Simulation summary

r2SCAN predicts that the point defect V_O⁰ in monoclinic Li₂HfO₃ (lithium hafnate) (space group C2/c) has a net magnetic moment of the vacancy supercell relative to the pristine supercell of 0.00 μ_B.

r2SCAN gives a (001)-oriented surface of orthorhombic Nb₂O₅ (niobia) (space group P2₁2₁2) (on: cation) an E_ads(H₂O) on a metal or metalloid ion of -0.99 eV, an E_ads(NH₃) on a metal or metalloid ion of -1.19 eV and a H₂O adsorption energy minus NH₃ adsorption energy on a metal/metalloid cation of 0.20 eV.

r2SCAN gives a (101̄1)-oriented surface of rhombohedral Pt₂B (space group R3m) a specific surface energy of 1.19 J/m2.

r2SCAN gives rhombohedral Pa₄NdO₁₀ (space group R3̄m) a decomposition energy per O₂ released of 11.53 eV per molecule and a mass of O₂ liberated in step 1 per unit mass of starting material of 7.8 %.

HSE06 gives rhombohedral ThMgN₂ (space group R3̄m) a computed bandgap energy of 2.44 eV.

r²SCAN+U gives orthorhombic W₈AlY₇O₃₂ (space group Fmm2) a formation enthalpy of -2.87 eV/atom.

r²SCAN+rVV10 predicts that tetragonal CdCa₄O₅ (space group I4/m) has a net magnetic moment μ of 0.00 μ_B/atom.

r2SCAN gives interstitial H in Ru4IrSi5 (space group R-3m) (remark: sensitive to the k-mesh) an Eb of one added H atom of -1.62 eV.

r2SCAN predicts that the point defect Hᵢ in orthorhombic VHfB₄ (space group Immm) has an Eb of one added H atom of -1.69 eV, a relaxation volume of one H interstitial of 2.5 Å3 and a M_tot(host cell + one H atom) − M_tot(host cell) of 0.36 μ_B.

HSE06 predicts that trigonal Th₃BiCe₈O₂₄ (space group P3m1) has a computed bandgap energy of 0.89 eV.

r2SCAN gives a (110)-oriented surface of tetragonal Al₂NiLi (space group P4/mmm) (nonmagnetic calculation) a specific surface energy of 1.16 J/m2.

HSEsol predicts that monoclinic Cd₂₄Mg₅SiSe₃₀ (space group C2) has a net magnetic moment μ of 0.00 μ_B/atom.

r²SCAN+rVV10 predicts that the (010) surface of CuInHfSe3 (space group Cmcm) has an IP of 4.34 eV.

r2SCAN predicts that orthorhombic Pd₂CaNa₂ (space group Immm) has an atomic volume of 23.0 Å³/atom.

HSE06 gives triclinic ScBiO₄ (space group P1̄) a computed minimum vertical gap between the valence and conduction bands of 2.49 eV and a computed Eg^SOC of 2.49 eV.

r²SCAN+rVV10 predicts that the (0001) surface of Cs2BaO2 (space group R-3m) has a specific surface energy of 0.11 J/m2.

r²SCAN+rVV10 predicts that OsAsSe (space group P21/c) has a formation enthalpy of -0.31 eV/atom.

r2SCAN predicts that a (213)-oriented surface of tetragonal Al₂IrFe (space group I4/mmm) has a work function Φ of 4.51 eV.

r2SCAN gives rhombohedral Y₂Te₃ (yttrium sesquitelluride) (space group R3̄m) an atomic volume of 36.0 Å³/atom.

r²SCANh predicts that triclinic Sn₁₆Zn₁₅GeAs₈P₂₄ (space group P1) has a formation enthalpy of -0.24 eV/atom.

r²SCAN+rVV10 gives the (112) surface of CsW3S7 (space group C2) (remark: may be polar) a specific surface energy of 0.78 J/m2.

r2SCAN gives a (032)-oriented surface of triclinic Ba₇Sr₆HgO₂₈ (space group P1̄) an IP of 4.51 eV.

r2SCAN predicts that a (001)-oriented surface of tetragonal Mg₅Lu₆Ge₅O₂₄ (space group I4̄2d) (remark: may be polar) has a specific surface energy of 1.53 J/m2.

r2SCAN gives a (211)-oriented surface of cubic SnIr₂Nb₃O (space group Fd3̄m) a specific surface energy of 1.86 J/m2.

r2SCAN gives the (131) surface of Mg3V2O8 (space group Cmce) a specific surface energy of 0.96 J/m2.

the study of adsorption in HSE06+D4 (starting from r²SCAN's structures) predicts that a (100)-oriented surface of monoclinic HfHgO₃ (space group P2₁/m) has an E_ads of OH (HSE06+D4) of 2.33 eV.

r2SCAN gives orthorhombic Al₄Ca₇Ge₆ (space group Cmmm) a computed bandgap energy of 0.00 eV.

r2SCAN gives LiTaWO6 (space group P-421m) a computed minimum vertical gap between the valence and conduction bands of 3.45 eV.

PBEsol predicts that orthorhombic BiZnPdRh (space group Cmcm) has a bulk modulus K of 142 GPa.

PBEsol gives the (11-20) surface of Hf2Ru (space group P-3m1) a work function Φ of 4.19 eV.

r2SCAN gives chalcopyrite silver gallium diselenide an atomic volume of 24.9 Å³/atom. In the lab, it shows a volume of 24.26 Å³/atom (diffraction).

r²SCAN+U+rVV10 gives monoclinic Co₂O₃ (cobalt sesquioxide) (space group C2/m) a largest site-resolved magnetic moment of 2.71 μ_B, a saturation magnetization of 0.00 T and an energy change from FM to the most stable non-FM ordering of -134 meV per magnetic atom.